Computed values

Within HSE06, Hf4Ru5Zn (P4/mmm) is found to have an elastic stiffness constant C33 of 393.6 GPa, an elastic stiffness constant C44 of 88.94 GPa, a ν_H of 0.267, an aggregate compressional wave velocity V_P of 5.196 km s⁻¹, a polycrystalline shear wave velocity of 2.930 km s⁻¹ and a Debye temperature Θ_D from the average sound velocity of 383.9 K.
PbAgTeF (P4/nmm) was studied in PBEsol, where its elastic stiffness constant C33 equals 65.28 GPa, its elastic stiffness constant C44 equals 26.48 GPa, its ν_H equals 0.336, its aggregate compressional wave velocity V_P equals 3.176 km s⁻¹, its polycrystalline shear wave velocity equals 1.577 km s⁻¹ and its Debye temperature Θ_D from the average sound velocity equals 188.8 K.
Within r²SCAN, α-quartz germanium oxide is found to have an elastic stiffness constant C33 of 113.7 GPa, an elastic stiffness constant C44 of 32.20 GPa, a ν_H of 0.252, an aggregate compressional wave velocity V_P of 4.299 km s⁻¹, a polycrystalline shear wave velocity of 2.476 km s⁻¹ and a Debye temperature Θ_D from the average sound velocity of 342.8 K. When it is measured, the C33 is 118.8 GPa (single crystal, Brillouin scattering), the C44 is 37 GPa (single crystal, Brillouin scattering), the longitudinal speed of sound is 4.1 km/s (α-quartz, polycrystal) and the transverse speed of sound is 2.55 km/s (α-quartz, polycrystal). When GeO2 (amorphous) is measured, the Debye temperature is 307 K (from elastic constants, sound velocities). When GeO2 (amorphous, vitreous) is measured, the Poisson's ratio is 0.197 (298 K).
Mg8Al (I4/mmm) was studied in PBEsol, where its elastic stiffness constant C33 equals 60.22 GPa, its elastic stiffness constant C44 equals 27.28 GPa, its ν_H equals 0.273, its aggregate compressional wave velocity V_P equals 6.076 km s⁻¹, its polycrystalline shear wave velocity equals 3.396 km s⁻¹ and its Debye temperature Θ_D from the average sound velocity equals 403.4 K.
CsRbLa2O4 (P-6m2) was studied in r²SCAN, where its elastic stiffness constant C33 equals 106.6 GPa, its elastic stiffness constant C44 equals 18.22 GPa, its ν_H equals 0.301, its aggregate compressional wave velocity V_P equals 4.489 km s⁻¹, its polycrystalline shear wave velocity equals 2.397 km s⁻¹ and its Debye temperature Θ_D from the average sound velocity equals 291.6 K.
silicon monoarsenide (SiAs) (R3m) (constrained to the SiP lattice) was studied in rVV10, where its elastic stiffness constant C33 equals 74.17 GPa, its elastic stiffness constant C44 equals 15.80 GPa and its ν_H equals 0.280.
CoPd3Sn4 (P-3m1) (on the lattice of CoCu3Sn4) was studied in PBEsol, where its elastic stiffness constant C33 equals 348.0 GPa, its elastic stiffness constant C44 equals 83.09 GPa, its ν_H equals 0.370, its aggregate compressional wave velocity V_P equals 4.910 km s⁻¹, its polycrystalline shear wave velocity equals 2.227 km s⁻¹ and its Debye temperature Θ_D from the average sound velocity equals 286.7 K.
LaLuP2 (P4/mmm) was studied in PBEsol, where its elastic stiffness constant C33 equals 201.9 GPa, its elastic stiffness constant C44 equals 40.32 GPa, its ν_H equals 0.231, its aggregate compressional wave velocity V_P equals 4.857 km s⁻¹, its polycrystalline shear wave velocity equals 2.874 km s⁻¹ and its Debye temperature Θ_D from the average sound velocity equals 330.1 K.
silicon monophosphide (SiP) (R-3m) was studied in r2SCAN+D3(BJ), where its elastic stiffness constant C33 equals 38.50 GPa, its elastic stiffness constant C44 equals 14.57 GPa and its ν_H equals 0.193.
Within PBEsol, Nb3Ru4Ti (I4/mmm) is found to have an elastic stiffness constant C33 of 329.8 GPa, an elastic stiffness constant C44 of 80.62 GPa, a ν_H of 0.351, an aggregate compressional wave velocity V_P of 5.989 km s⁻¹, a polycrystalline shear wave velocity of 2.865 km s⁻¹ and a Debye temperature Θ_D from the average sound velocity of 387.7 K.
ScTa2Ga4 (I4/mmm) was studied in HSE06, where its elastic stiffness constant C33 equals 292.3 GPa, its elastic stiffness constant C44 equals 73.27 GPa, its ν_H equals 0.248, its aggregate compressional wave velocity V_P equals 5.120 km s⁻¹, its polycrystalline shear wave velocity equals 2.965 km s⁻¹ and its Debye temperature Θ_D from the average sound velocity equals 379.3 K.
Within PBEsol, ScNi3Ga2 (P63/mmc) is found to have an elastic stiffness constant C33 of 210.7 GPa, an elastic stiffness constant C44 of 65.06 GPa, a ν_H of 0.298, an aggregate compressional wave velocity V_P of 5.669 km s⁻¹, a polycrystalline shear wave velocity of 3.039 km s⁻¹ and a Debye temperature Θ_D from the average sound velocity of 427.5 K.